ilmenite-type ZnTiO3 in R-3
functional: PET-OMAD-S (machine-learned potential)
mean atomic volume: 10.2 Å3/atom

CsCl-type CoGa
functional: DFT-PBE
unit-cell edge length a: 2.881 angstrom
crystal density: 8.930 g/cc
nearest-neighbor distance averaged over all atoms: 2.495 angstrom
minimum first-shell distance around Co: 2.495 angstrom
longest Co–neighbour distance in the first coordination sphere: 2.495 angstrom
experiment: a = 2.878 Å (diffraction)

TiSSe in C2/m, No. 12
functional: DFT (r2SCAN)
electronic density of states at the Fermi level N(E_F): 0.153 states/eV per atom

InB3N3P in P3m1, No. 156
functional: r2SCAN+D3(BJ)
crystal density: 3.451 g/cc
nearest-neighbor distance averaged over all atoms: 1.770 angstrom
unit-cell edge length a: 2.782 angstrom
unit-cell edge length c: 15.82 angstrom
mean distance d_avg of the 3 nearest atoms from the In site: 2.152 angstrom

GaBNAs in P-6m2, on the lattice of GaBNP
functional: PBE+D3(BJ)
nearest-neighbor distance averaged over all atoms: 1.848 angstrom
mean distance d_avg of the 3 nearest atoms from the As site: 1.848 angstrom

NaYbS2 in R-3m, No. 166, constrained to the NaYbSe2 lattice
functional: mBJ+SOC
remark: doubtful
hole effective mass (harmonic mean over directions): 0.812 m_e

S in P3221, No. 154, at 4.5 gigapascals
functional: DFT (LDA)
hole effective mass (harmonic mean over directions): 0.295 m_e

D022 HfAl3 in I4/mmm
functional: DFT-PBE
crystal density: 6.189 g/cc
nearest-neighbor distance averaged over all atoms: 2.794 angstrom
unit-cell edge length a: 3.952 angstrom
unit-cell edge length c: 8.914 angstrom
mean distance d_avg of the 12 nearest atoms from the Hf site: 2.917 angstrom
experiment: a = 3.893, c = 8.925 Å (D022)